Computed values

iodargyrite (silver iodide) | HSE06+D3 | elastic modulus C33: 45.3 GPa | elastic modulus C44: 3.4 GPa | elastic modulus C66: 3.4 GPa [observed: C33 = 35.4 GPa (wurtzite, 298 K), C44 = 3.73 GPa (295 K), C66 = 3.99 GPa (wurtzite, 298 K)]
scheelite-type calcium molybdate (I4₁/a) | DFT-PBE | formation energy from the elements: -2.55 eV atom⁻¹ [observed: formation enthalpy = -369.5 kcal/mol (298 K)]
spinel cadmium chromium selenide (Fd3̄m) | BLYP | static dielectric constant ε_0: 15.9 [observed: static permittivity = 10.28 (spinel, 300 K)]
BaIn2O4 (P21/c) | DFT-PBEsol | formation energy from the elements: -1.96 eV atom⁻¹
trirutile cobalt antimonate | r²SCAN+D3 | a-axis length: 4.648 Å | lattice constant c: 9.311 Å [observed: a = 4.64, c = 9.25 Å (trirutile)]
calcium stannate (Pnma) | PBE+D3 | calculated E_g (direct): 2.65 eV
rock-salt europium telluride | DFT (LDA) | μ_spin(Eu): 6.77 μB [observed: ordered moment = 6.94 μB (NaCl type, for Eu, extrapolated to 0 K)]
GaMnFe₂ (Fm3̄m) | r²SCAN0 | calculated band-gap energy: 0.00 eV
hcp Re (P63/mmc) | optB86b-vdW | v_L: 5.44 km s⁻¹ | transverse sound velocity: 2.93 km s⁻¹ | Debye temperature: 396 K [observed: longitudinal speed of sound = 5.33 km/s (ultrasonic), transverse speed of sound = 2.89 km/s (ultrasonic), Debye temperature = 415 K (calorimetric, low-temperature specific heat)]
Ba5Ta4O15 (P-3m1) | DFT-PBEsol | formation energy from the elements: -3.12 eV atom⁻¹
Li₂Mo₂O₁₁Se₂ (Pmn2₁) | PBE0 | calculated E_g (direct): 4.58 eV
Cs2AgBiBr6 (Fm-3m) | optB88-vdW | formation energy from the elements: -1.19 eV atom⁻¹